First-principles data

| compound | symmetry | system | method | remark | highest-frequency Γ mode without LO–TO splitting [cm-1] | observed |
|---|---|---|---|---|---|---|
| BaTiV2O8 | P-3m1 | - | WC | without LO-TO splitting | 987 | - |
| intermetallic Sc<sub>4</sub>ZrHg | No. 123 | - | PBEsol | without LO-TO splitting | 195 | - |
| MgZn3O4 | Pm | - | PBEsol | without LO-TO splitting | 546 | - |
| Sb<sub>2</sub>InSn | No. 123 | - | PBEsol | without LO-TO splitting | 129 | - |
| La3HfN2 | I4/mmm | - | PET-OMat-S (machine-learned potential) | without LO-TO splitting | 559 | - |
| intermetallic AgCu | No. 123 | - | PBEsol | without LO-TO splitting | 210 | - |
| intermetallic CeIrAl<sub>4</sub>Sn<sub>2</sub> | No. 123 | - | PET-OMat-S (machine-learned potential) | without LO-TO splitting | 342 | - |
| Si<sub>3</sub>As<sub>4</sub> | No. 215 | uniaxial [111] strain of -4.5% | BLYP | without LO-TO splitting | 405 | - |
| intermetallic TaWCo<sub>6</sub> | No. 107 | - | SevenNet-0 (machine-learned potential) | without LO-TO splitting | 230 | - |
| Ti2Al2WRu3 | P4mm | - | HSE06 | without LO-TO splitting | 404 | - |
| PdAgF<sub>4</sub> (palladium silver fluoride) | No. 12 | - | HSE06 | without LO-TO splitting | 548 | - |
| Ga<sub>2</sub>BN<sub>3</sub> | No. 44 | - | GAM | without LO-TO splitting | 860 | - |
| cubic YSn<sub>3</sub> | - | - | AM05 | without LO-TO splitting | 153 | - |
| intermetallic Nb<sub>3</sub>W<sub>4</sub>Mo | No. 123 | - | PET-OMat-S (machine-learned potential) | without LO-TO splitting | 263 | - |
| CS<sub>14</sub> | No. 166 | under an applied pressure of 1.5 GPa | PBEsol+D3(BJ) | without LO-TO splitting | 1520 | - |
| WMn<sub>2</sub>AlB<sub>4</sub> (tungsten manganese aluminum boride) | No. 47 | - | PBEsol | without LO-TO splitting | 896 | - |
| C6H17PN2O5 | P-1 | - | rVV10 | doubtful: the cell isn't fully relaxed; without LO-TO splitting | 3192 | - |
| ScHf<sub>2</sub>N<sub>3</sub> (scandium hafnium nitride) | No. 164 | - | PET-OMAD-S (machine-learned potential) | without LO-TO splitting | 559 | - |
| intermetallic Nb<sub>3</sub>V<sub>5</sub>Ni | No. 44 | - | PET-OMat-S (machine-learned potential) | without LO-TO splitting | 256 | - |
| BiTaS<sub>4</sub> (bismuth tantalum sulfide) | No. 10 | - | rVV10 | without LO-TO splitting | 331 | - |
| C<sub>12</sub>H<sub>16</sub>CdN<sub>2</sub>S<sub>8</sub> | No. 12 | - | rVV10 | without LO-TO splitting | 3123 | - |
| K2Te5 | C2/m | - | PBEsol | without LO-TO splitting | 144 | - |
| GeSi5 | P-3m1 | +2% uniaxial strain along [0001], other dimensions held | r2SCAN | without LO-TO splitting | 503 | - |
| Ga2SeS | R3m | -1% biaxial strain in the (0001) plane | r2SCAN+D3(BJ) | without LO-TO splitting | 349 | unstrained GaSe0.5S0.5 (alloy, layered hexagonal, P63/mmc): highest zone-centre phonon 340 cm⁻¹ (Raman spectroscopy) |
| Lu | P63/mmc | -1.5% uniaxial strain along [11-20] | HSE06 | without LO-TO splitting | 123 | - |
| AgLiWO<sub>4</sub> (silver lithium tungsten oxide) | No. 82 | - | PBEsol | without LO-TO splitting | 901 | - |
| intermetallic Mg<sub>2</sub>Ni<sub>2</sub>Al | No. 71 | - | MACE-MPA-0 (machine-learned potential) | without LO-TO splitting | 355 | - |
| HfAgSiAs | No. 129 | - | MACE-MPA-0 (machine-learned potential) | without LO-TO splitting | 284 | - |
| hexagonal close-packed Pd | - | - | PBEsol | without LO-TO splitting | 224 | - |
| Hg<sub>4</sub>PbSe<sub>4</sub>Te | No. 44 | - | PET-OMat-S+D3(BJ) (machine-learned potential) | without LO-TO splitting | 160 | - |
| Ag<sub>2</sub>CdSiS<sub>4</sub> | No. 121 | - | PET-MAD-S 1.6 (machine-learned potential) | without LO-TO splitting | 494 | - |
| Ca<sub>2</sub>ScBiO<sub>6</sub> (calcium scandium bismuth oxide) | No. 225 | - | SevenNet-0 (machine-learned potential) | without LO-TO splitting | 803 | - |